DFT results

PBE run on tetragonal ordered Sr2AlTa0.5Nb0.5O6 in I4/mmm finished: elastic constant C33 = 259.8 GPa, elastic constant C44 = 107.4 GPa
PBE run on tetragonal AuZr2 intermetallic in I4/mmm, on the lattice of CuZr2 finished: lowest optical phonon at the zone centre (negative if imaginary) = 113.7 cm⁻¹
LAK run on cubic CuCd intermetallic in Pm-3m, +1.5% biaxial strain in the (001) plane (remark: doubtful) finished: energy relative to the unstrained cell = 2.547 meV/atom
rSCAN run on tetragonal TiNbN2 (titanium niobium nitride) in P4/mmm (remark: doubtful) finished: mean Fermi velocity = 7.759 10⁵ m/s
PBEsol run on orthorhombic LiInSn2O6 (lithium indium tin oxide) in Pmm2, -1% biaxial strain in the (001) plane finished: energy relative to the unstrained cell = 2.123 meV/atom, mean in-plane stress, positive in tension = -2.257 GPa
RPBE run on monoclinic WVO4 (tungsten vanadium oxide) in P2/m, +1.5% uniaxial strain along [001] finished: density of states within about 0.4 eV of the Fermi level = 0.445 states/eV per atom, largest spin moment on one atom = 1.663 μB
PBEsol+D3(BJ) run on tetragonal NaBiTe2 (sodium bismuth telluride) in I41/amd, +4.5% shear strain between [110] and [001] (remark: doubtful: the cells may differ in a second way, such as a distortion that only some of them made, so their differences needn't come from the stated change) finished: computed band gap = 0.55 eV
SevenNet-l3i5 (machine-learned potential) run on γ-TiCu in P4/nmm finished: lowest optical phonon at the zone centre (negative if imaginary) = 153.6 cm⁻¹
MACE-MPA-0 (machine-learned potential) run on cubic perovskite CsHgCl3, -1.5% uniaxial strain along [110] finished: volume = 31.4 Å³/atom; vs observed: unstrained CsHgCl3 (Pm-3m): volume = 32.20 Å³/atom (diffraction)
PET-OMat-S (machine-learned potential) run on hexagonal Sc2Ta2Al3 intermetallic in P6/mmm, +0.5% biaxial strain in the (0001) plane finished: energy relative to the unstrained cell = 0.752 meV/atom, mean in-plane stress, positive in tension = 1.297 GPa
PBE run on ScGe2SbSe5 in P3m1 finished: hole mass (harmonic mean over directions) = 0.805 m_e
MEAM (force field) run on MnFe4Co2 in Fmm2, +1.6% biaxial strain in the (001) plane, other dimensions held finished: energy relative to the unstrained cell = 7.452 meV/atom, mean in-plane stress, positive in tension = 6.157 GPa